Br3 K1 V1 in R-3c
functional: r²SCAN+U+rVV10
ρ: 3.89 g/cc
decomposition energy ΔEd (compound minus competing phases): 56 meV/atom

B2 Rh3 Y1 in P6/mmm
functional: r²SCAN
average volume per atom: 13.1 Å³/atom

ordered W0.5Mo0.5Cl2 in Cm
functional: r²SCAN+U+rVV10
average volume per atom: 23.5 Å³/atom

Eu2 F3 H1 in P-62m
functional: r²SCAN+U, with Eu²⁺ and U = 5 eV
lowest-lying empty 4f level position calculated with r2SCAN + Hubbard U: 12.6 eV
uppermost filled 4f level position calculated with r2SCAN + Hubbard U: 2.3 eV

Ca2 Li2 O4 Sr1 in R-3m
functional: r²SCAN
magnetic moment: 0.00 μ_B/atom

Br1 Cs2 H1 in R-3m
functional: G₀W₀@r²SCAN
calculated difference between the direct and fundamental G0W0 band gaps without excitonic effects: 0.14 eV

potassium beryllium phosphate in Pna2_1
functional: r²SCAN0
average volume per atom: 12.3 Å³/atom
experiment: volume 12.51 Å³/atom (diffraction)

Cs1 Rb1 Te1 in Pnma
functional: r²SCAN
E_f: -1.19 eV per atom

ordered W0.5Mo0.5IBr2 in C2
functional: r²SCAN+U
largest atom-resolved magnetic moment: 2.28 μB
saturation magnetization: 0.00 T
E(lowest non-FM order) − E(FM): -130 meV per magnetic atom

Al6 La1 Sc2 in I4_1/amd
functional: GGA-PBE
ρ: 3.64 g/cc
decomposition energy ΔEd (compound minus competing phases): 44 meV/atom
cohesion energy: 4.12 eV per atom
density of states at the Fermi energy: 0.80 per eV per atom

F4 Rb1 Ti1 in Cmcm
functional: r²SCAN
decomposition energy ΔEd (compound minus competing phases): -35 meV/atom

Ag1 Na3 O8 P2 in C2/m
functional: r²SCAN
largest atom-resolved magnetic moment: 0.72 μB
saturation magnetization: 0.00 T
E(lowest non-FM order) − E(FM): -40 meV per magnetic atom